Computed values

* ordered In0.25Ga0.375Al0.375N (Pm, no. 6): GGA-PBEsol volume 12.0 A^3/atom
* lonsdaleite (C), -1.5% biaxial strain in the (10-10) plane: AIREBO (force field) volume 5.5 A^3/atom; vs experiment: unstrained C (P63/mmc): volume 5.56 Å³/atom (diffraction)
* rutile MoO2: GGA-PBE volume 11.6 A^3/atom; vs experiment: volume 11.02 Å³/atom (diffraction)
* Au5Ni3 (P4mm, no. 99): PET-OMat-S (machine-learned potential) volume 15.2 A^3/atom
* CuMgNa4 (I422, no. 97): GGA-PBEsol volume 27.6 A^3/atom
* Pb2CGe (P3m1, no. 156): PET-OMat-S (machine-learned potential) volume 26.1 A^3/atom
* Pd2Co3Fe5 (P4/mmm, no. 123): GGA-PBEsol volume 11.9 A^3/atom
* matlockite PbFCl: LDA volume 19.0 A^3/atom; vs experiment: volume 20.40 Å³/atom (diffraction)
* SnSb (P6/mmm): PET-OMat-S (machine-learned potential) volume 28.9 A^3/atom; vs experiment: SnSb (Fm-3m): volume 28.79 Å³/atom (diffraction)
* BiKS2 (R-3m, no. 166): r²SCAN volume 27.3 A^3/atom; vs experiment: volume 27.18 Å³/atom (293 K, diffraction)
* ordered PbZr0.5Hf0.5O3 (P4mm, no. 99): GGA-PBE volume 14.8 A^3/atom
* ordered Sn0.5Si2Ge1.5C (Cm, no. 8), -1% biaxial strain in the (001) plane: GFN1-xTB (tight binding) volume 18.0 A^3/atom
* MoHfN2 (P-6m2, no. 187), -4.5% biaxial strain in the (0001) plane: r²SCAN volume 11.7 A^3/atom
* Sr2ZrTiO6 (P4mm): SevenNet-0 (machine-learned potential) volume 13.7 A^3/atom
* TaTiSn2O6 (Pmm2, no. 25): r²SCAN volume 13.1 A^3/atom
* ZrWC2 (P-6m2), -2% biaxial strain in the (0001) plane: GGA-PBEsol volume 11.1 A^3/atom
* In2PSb (R3m): PET-OMAD-S (machine-learned potential) volume 29.8 A^3/atom
* TaCrSe4 (P-6m2, no. 187): rev-vdW-DF2 (remark: doubtful) volume 20.5 A^3/atom
* PdBaO2 (P4/mmm, no. 123): LDA volume 15.1 A^3/atom
* Sn2InCu3Ag2 (Pm, no. 6), -2% biaxial strain in the (100) plane: r²SCAN volume 17.8 A^3/atom
* Cr2BiLaO6 (R3, no. 146), at 5 GPa: SevenNet-l3i5+D3(BJ) (machine-learned potential) volume 11.7 A^3/atom
* GaCu2ScO4 (P-3m1, no. 164), -0.8% uniaxial strain along [0001]: MACE-MPA-0 (machine-learned potential) volume 12.4 A^3/atom
* CrMo2N3 (Cmc21, no. 36), +2.4% biaxial strain in the (001) plane: r²SCAN volume 9.7 A^3/atom
* ordered Al1.5Ga1.5N2P (Amm2, no. 38): PBE+D3(BJ) volume 14.0 A^3/atom